When orthorhombic HfSc$_2$O$_5$ (space group Cmcm) (gap: G0W0, wavelength: 355, thickness: 500) is calculated with r²SCAN with independent particles and G0W0's gap, at 355 nm, the refractive index at 355 nm (for photon energies below the direct gap) is 1.93 and the birefringence Δn at 355 nm for a photon energy below the direct gap is 0.035.
When pseudowollastonite-type SrSiO$_3$ is calculated with DFT-r2SCAN, the r2SCAN phonon thermal conductivity in the a direction at 300 K from Boltzmann transport theory is 2.66 W/m·K, the lattice thermal conductivity along the b axis at 300 K (BTE, r2SCAN) is 2.66 W/m·K, the phonon thermal conductivity along the c axis at 300 K from r2SCAN Boltzmann transport calculations is 3.39 W/m·K, the MFP below which phonons contribute 50% of κ$_{lat}$ at 300 K (r²SCAN, BTE) is 31.9 nm, the κ$_L$ (avg., isotopically pure, 300 K, r2SCAN-BTE) is 3.00 W/m·K and the four-phonon contribution to the total scattering rate of heat-carrying phonons at 300 K (BTE, r2SCAN) is 7.6 %.
We ran r²SCAN with independent particles and HSE06's gap on monoclinic NpCuSe$_2$ (space group P2$_1$/c) and found that its spread in the absorption edge across light polarizations is 0.11 eV, its independent-particle electronic dielectric constant is 10.03, its maximum theoretical power conversion efficiency (PCE) of a solar absorber layer 30 nm thick is 13.4 % and its optical absorption coefficient α at 589 nm is 20.99 per μm.
When monoclinic Ga$_2$S$_3$ (space group Cc) is calculated with DFT-r2SCAN, the formation energy from the elements is -0.81 eV/atom. Measurements on it find a formation enthalpy of -516 kJ/mol (298 K, thermochemical tables).
We ran optB86b-vdW on rhombohedral InSiS$_3$ (space group R$\bar{3}$) and found that its average volume per atom is 21.8 Å³/atom.
We ran DFT-r2SCAN on hexagonal Rh$_6$SrAs$_4$(10$\bar{1}$0) (space group P$\bar{6}$m2) and found that its surface energy per unit area is 1.31 J/m².
When trigonal Ta$_3$HfC$_2$ (space group P$\bar{3}$m1) is calculated with DFT-r2SCAN, the D$_{calc}$ is 14.36 g/cc, the formation energy ΔE$_{cp}$ relative to the most competing phases is 35 meV/atom, the E$_{coh}$ is 8.27 eV/atom and the electronic DOS g(E$_F$) is 0.38 per eV per atom.
We ran Boltzmann equation in r²SCAN on orthorhombic Sc$_2$Se$_2$S (space group Fddd) (temperature: 300) and found that its average κ$_L$ at 300 K (BTE, r2SCAN) is 4.23 W/m·K, its lattice thermal conductivity along the least conductive direction at 300 K (BTE, r2SCAN) is 4.04 W/m·K, its max/min LTC anisotropy at 300 K (DFT-r2SCAN + BTE) is 1.10, its mean relative phonon linewidth at 300 K (BTE, r2SCAN) is 1.44 % and its wave-like tunneling fraction of the lattice thermal conductivity at 300 K from the Boltzmann transport equation with r2SCAN is 6.90 %.